{"compound": "InAgTe2", "space_group": "R3m, No. 160", "system": "neutral vacant In site (Va_In), 28-atom host supercell, chemical potentials taken from the elemental phases", "method": "DFT (PBE)", "formation enthalpy [eV]": 1.49}
{"compound": "AlTi2N", "space_group": "Cmcm, No. 63", "system": "neutral vacant Ti site (Va_Ti), -0.5% biaxial strain in the (10-10) plane of the ordered structure, 32-atom supercell", "method": "DFT (PBEsol)", "average outward displacement of the defect's nearest neighbors [angstrom]": 0.064, "maximum atomic displacement in the host lattice [angstrom]": 0.078}
{"compound": "ordered MoSSe0.75Te0.25", "space_group": "Pm, No. 6", "system": "Nb substitutional on Mo (Nb_Mo) (next to 5 S and 1 Se), 25% Nb-doped", "method": "r2SCAN+D3(BJ)", "cell parameter a [angstrom]": 5.721, "unit-cell parameter b [angstrom]": 3.312, "unit-cell parameter c [angstrom]": 12.66, "average distance from the dopant site to its 6 nearest neighbors [angstrom]": 2.477, "change in cell volume per atom [%]": 1.325}
{"compound": "Ti2InN", "space_group": "P63/mmc", "method": "DFT (r2SCAN)", "near-Fermi-level density of states (DOS, window half-width ≈ 0.4 eV) [states/eV per atom]": 0.501}
{"compound": "(11-20)-oriented L11 CuNi surface", "system": "thickness t = 4.9 Å", "method": "PET-OMat-S (machine-learned potential)", "surface energy per unit area [J/m²]": 2.16}
{"compound": "(010)-oriented Zn2MgSe3 surface", "space_group": "Imm2, No. 44", "system": "thickness t = 18.3 Å", "method": "DFT (r2SCAN)", "⟨dNN⟩ [angstrom]": 2.446, "z_max − z_min of the slab's atomic positions [angstrom]": 16.68, "shortest interatomic distance d_min [angstrom]": 2.388}
{"compound": "Co4HfZrSi4", "space_group": "C2/m", "system": "(010) surface, 5.6 Å film", "method": "PW91", "remark": "doubtful: it includes the strain energy of another functional's geometry", "surface energy per unit area [J/m²]": 2.65}
{"compound": "wurtzite SnC", "space_group": "P63mc", "method": "DFT (PBEsol)", "cell volume per atom [Å³ per atom]": 16.6}
{"compound": "ordered Cd0.5Zn0.5SnO3", "space_group": "R3, No. 146", "system": "neutral Sn-on-Zn antisite defect (Sn_Zn), 40-atom host supercell, chemical potentials taken from the elemental phases", "method": "DFT (r2SCAN)", "remark": "doubtful", "formation enthalpy [eV]": 1.94}
{"compound": "Ru6ThLaB4", "space_group": "P6/mmm, No. 191", "method": "DFT (r2SCAN)", "near-Fermi-level density of states (DOS, window half-width ≈ 0.4 eV) [states/eV per atom]": 0.643, "polycrystalline shear modulus in the Voigt-Reuss-Hill approximation [GPa]": 103.7, "aggregate Young's modulus Y (VRH) [GPa]": 270.6, "elastic stiffness constant C11 [GPa]": 393.0, "elastic stiffness constant C12 [GPa]": 177.4, "elastic stiffness constant C13 [GPa]": 143.0}
{"compound": "HfPtSi", "space_group": "Pnma", "method": "DFT (r2SCAN)", "cell volume per atom [Å³ per atom]": 16.0, "measured": "volume 15.91 Å³/atom (diffraction)"}
{"compound": "(110)-oriented zinc-blende Sn0.5Ge0.5 surface", "system": "H-passivated thin film, t = 11.0 Å", "method": "AM05", "calculated energy band gap [eV]": 0.35}
{"compound": "W2VTiO10", "space_group": "Pmm2, No. 25", "method": "DFT (PBE)", "remark": "doubtful", "near-Fermi-level density of states (DOS, window half-width ≈ 0.4 eV) [states/eV per atom]": 0.214, "spin polarization near the Fermi level [%]": 52.75}
{"compound": "ordered PdTe0.5Se1.5", "space_group": "P21, No. 4", "method": "MACE-MPA-0 (machine-learned potential)", "cell volume per atom [Å³ per atom]": 21.6}
{"compound": "VNbTa2Ti2C6", "space_group": "Amm2, No. 38", "system": "neutral vacant C site (Va_C) (site 5 of 6), 24-atom host supercell", "method": "optB88-vdW", "near-Fermi-level density of states (DOS, window half-width ≈ 0.4 eV) [states/eV per atom]": 0.409}
{"compound": "HfSiO4", "space_group": "P21, No. 4", "system": "B substitutional on Si (B_Si) (site 1 of 2), 1/4 substitution", "method": "DFT (PBEsol)", "cell parameter a [angstrom]": 7.795, "unit-cell parameter b [angstrom]": 7.616, "unit-cell parameter c [angstrom]": 7.623, "average distance from the dopant site to its 4 nearest neighbors [angstrom]": 1.460, "change in cell volume per atom [%]": -9.426}
{"compound": "alpha-quartz BeF2", "space_group": "P3121", "system": "Li substituting for Be, 5.56% Li", "method": "r2SCANh", "calculated largest gap near EF [eV]": 9.166, "calculated electronic gap between occupied and empty levels [eV]": 0.493, "total spin magnetic moment of the cell [μ_B]": 1, "max. atomic spin moment ms [μ_B]": 0.190}
{"compound": "W3NbS4Se4", "space_group": "Cm, No. 8", "system": "two-dimensional crystal, N = 2 layers", "method": "DFT (LDA)", "near-Fermi-level density of states (DOS, window half-width ≈ 0.2 eV) [states/eV per atom]": 0.354}
{"compound": "GeSi11", "space_group": "Pmm2, No. 25", "system": "neutral vacant Si site (Va_Si) (site 5 of 7), 24-atom supercell, Ge-rich conditions", "method": "DFT (PBE)", "remark": "doubtful: it includes the strain energy of another functional's geometry", "formation enthalpy [eV]": 3.05}
{"compound": "byströmite (MgSb2O6)", "system": "(100) surface, thickness t = 9.4 Å", "method": "DFT (r2SCAN)", "⟨dNN⟩ [angstrom]": 1.956, "z_max − z_min of the slab's atomic positions [angstrom]": 9.211, "shortest interatomic distance d_min [angstrom]": 1.854}
{"compound": "SnSb2Te4", "space_group": "R-3m, No. 166", "system": "two-dimensional crystal, 1 layer thick", "method": "DFT (LDA)", "E_vac − E_CBM [eV]": 4.52}
{"compound": "Cr2FeS4", "space_group": "I41/amd, No. 141", "system": "Co substitutional on Cr (Co_Cr), 1/8 substitution", "method": "DFT (LDA)", "near-Fermi-level density of states (DOS, window half-width ≈ 0.4 eV) [states/eV per atom]": 0.633, "spin polarization near the Fermi level [%]": 61.49, "total spin magnetic moment of the cell [μ_B]": 5.495, "max. atomic spin moment ms [μ_B]": 2.789}
{"compound": "(11-20)-oriented ordered InP0.4As0.6 surface", "space_group": "R3m, No. 160", "system": "thickness t = 8.6 Å", "method": "rVV10", "ionization energy [eV]": 5.11}
{"compound": "Al4Ba", "space_group": "I4/mmm, No. 139", "method": "DFT (PBEsol)", "near-Fermi-level density of states (DOS, window half-width ≈ 0.4 eV) [states/eV per atom]": 0.277}